Computed values

Formula & Space group & System & Theory & Result & expt. \\
\hline
TaWN2 (tantalum tungsten nitride) & Pmm2 & biaxially strained by +1% in the (010) plane & DFT-PBE & lattice constant a 2.922 Å; lattice constant b 2.901 Å; lattice constant c 5.091 Å; density 15.11 g/cm³; mean distance to the nearest neighbour 2.226 Å; shortest distance from Ta to its first shell of neighbours 2.231 Å & - \\
MnP-type NiSi & - & - & DFT-PBE & lattice constant a 5.144 Å; lattice constant b 3.390 Å; lattice constant c 5.603 Å; density 5.899 g/cm³; mean distance to the nearest neighbour 2.287 Å; shortest distance from Ni to another atom 2.287 Å & a = 5.182, b = 3.334, c = 5.619 Å (powder X-ray diffraction, on the paper's own axes), density 5.927 g/cm³ (X-ray) \\